{"formula": "Sr2Ni3 intermetallic", "sg": "Cmce, No. 64", "xc": "DFT (PBEsol)", "density of states within about 0.4 eV of the Fermi level [states/eV per atom]": 0.827, "shear modulus (Hill average) [GPa]": 28.41, "Young's modulus (Hill average) [GPa]": 74.12, "Poisson's ratio (Hill average)": 0.304, "longitudinal speed of sound in a polycrystal [km/s]": 4.098, "transverse speed of sound in a polycrystal [km/s]": 2.173}
{"formula": "Sc8Ge3BiTe4", "sg": "R-3m, No. 166", "case": "Al_Ge defect, 1 out of 6", "xc": "DFT (LDA)", "density of states within about 0.4 eV of the Fermi level [states/eV per atom]": 0.345}
{"formula": "magnesium zinc oxide MgZnO2", "sg": "I4_1/amd, No. 141", "case": "(001) slab, film 8.5 angstroms in thickness", "xc": "DFT (r2SCAN)", "surface energy [J/m2]": 0.9}
{"formula": "BaMg2Au", "sg": "R3m", "case": "(11-20) surface, 7.2 Å film", "xc": "hybrid DFT (HSE06)", "computed band gap [eV]": 0.0}
{"formula": "sodium gold selenide NaAuSe2", "sg": "P2_1/c, No. 14", "case": "(010) slab, film 16.7 angstroms in thickness", "xc": "vdW-DF3-opt2", "electron affinity [eV]": 4.9}
{"formula": "magnesium mercury zinc sulfide MgHgZnS3", "sg": "Imm2, No. 44", "case": "(010) slab, film 6.0 angstroms in thickness", "xc": "DFT (LDA)", "electron affinity [eV]": 4.3}
{"formula": "silver thiophosphate", "sg": "Pmn2_1, No. 31", "case": "Si_S defect (site 2 of 3), 1 out of 16", "xc": "DFT (r2SCAN)", "substitution energy [eV]": 2.3}
{"formula": "Mg5La2Y", "sg": "I4/mmm", "case": "(110) surface, 5.2 Å film", "xc": "DFT (PBEsol)", "density of states within about 0.2 eV of the Fermi level [states/eV per atom]": 0.885}
{"formula": "In3GaPSb3", "sg": "P1", "case": "Sn substituting for P, 1 in 4", "xc": "SG4", "substitution energy [eV]": 0.9}
{"formula": "strontium zirconium oxide Sr6ZrO8", "sg": "Fm-3m, No. 225", "xc": "vdW-DF2", "elastic constant C44 [GPa]": 52.95, "Poisson's ratio (Hill average)": 0.232}
{"formula": "Ag4Cu intermetallic", "sg": "P4/nmm, No. 129", "xc": "HSE12", "computed band gap [eV]": 0.0}
{"formula": "HfPtAl intermetallic", "sg": "P-62m, No. 189", "case": "Co_Pt defect (next to 3 Al and 6 Hf), 1 out of 9", "xc": "hybrid DFT (HSE06)", "substitution energy [eV]": 2.4}
{"formula": "hafnium zirconium titanium selenide Hf2ZrTiSe8", "case": "two-dimensional (2D) nanosheet", "xc": "DFT (LDA)", "electron affinity [eV]": 5.6}
{"formula": "enargite-type Cu3PSe4", "case": "boron atom occupying a copper lattice site (site 2 of 2), doped with 8.33% boron", "xc": "r2SCAN0", "remark": "doubtful", "computed widest gap near the Fermi level [eV]": 0.902, "computed gap between filled and empty levels [eV]": 0.902, "expt.": "undoped Cu3PSe4 (Pmn21): band gap = 1.35 eV (optical band gap)"}
{"formula": "TaCo2Al intermetallic", "sg": "Fm-3m, No. 225", "case": "(110) slab, film 4.2 angstroms in thickness", "xc": "hybrid DFT (HSE06)", "work function [eV]": 4.8}
{"formula": "uranium nitride chloride", "sg": "P4/nmm, No. 129", "case": "O_N defect, 1 out of 8", "xc": "HSEsol", "net spin moment of the cell [μB]": 17, "largest spin moment on one atom [μB]": 1.716}